{"formula": "trigonal AgCoNi", "sg": "No. 156", "case": "-1.5% axial strain in the [0001] direction", "xc": "rev-vdW-DF2", "remark": "doubtful", "density of states within about 0.4 eV of the Fermi level [states/eV per atom]": 1.145, "largest spin moment on one atom [μB]": 1.712, "energy relative to the unstrained cell [meV/atom]": 1.964, "uniaxial stress, positive in tension [GPa]": -3.274}
{"formula": "Hf2SnSiO8", "sg": "I-4m2", "case": "+1% biaxial strain in the (100) plane", "xc": "DFT-PBE", "remark": "doubtful", "hole mass (harmonic mean over directions) [m_e]": 1.633}
{"formula": "rhombohedral ordered K0.5Na0.5I", "sg": "No. 166", "case": "biaxially strained by +1.5% in the (0001) plane", "xc": "DFT-PBEsol", "strain normal to the (0001) plane [%]": -1.537}
{"formula": "Co3O4", "sg": "Fd-3m", "xc": "HSE03", "calculated smallest direct gap [eV]": 2.884, "largest spin moment on one atom [μB]": 2.425, "expt.": "ordered moment 3.4 μB (spinel, for Co, neutron diffraction)"}
{"formula": "monoclinic Hf2O8TiV", "sg": "No. 8", "case": "biaxially strained by +1% in the (100) plane", "xc": "DFT-PBEsol", "volume [Å³ per atom]": 13.1}
{"formula": "beta-silicon nitride", "sg": "No. 176", "case": "initially P63/m", "xc": "AM05", "volume [Å³ per atom]": 10.6, "expt.": "volume 10.40 Å³/atom (295 K, diffraction)"}
{"formula": "cubic ordered InAs0.75P0.25", "sg": "No. 215", "xc": "hybrid DFT (HSE06)", "calculated band gap [eV]": 0.38}
{"formula": "TaRhCo2", "sg": "P4/mmm", "case": "+1.5% biaxial strain in the (100) plane, other dimensions held", "xc": "PET-OMat-S (machine-learned potential)", "energy relative to the unstrained cell [meV/atom]": 8.970, "mean in-plane stress, positive in tension [GPa]": 6.909}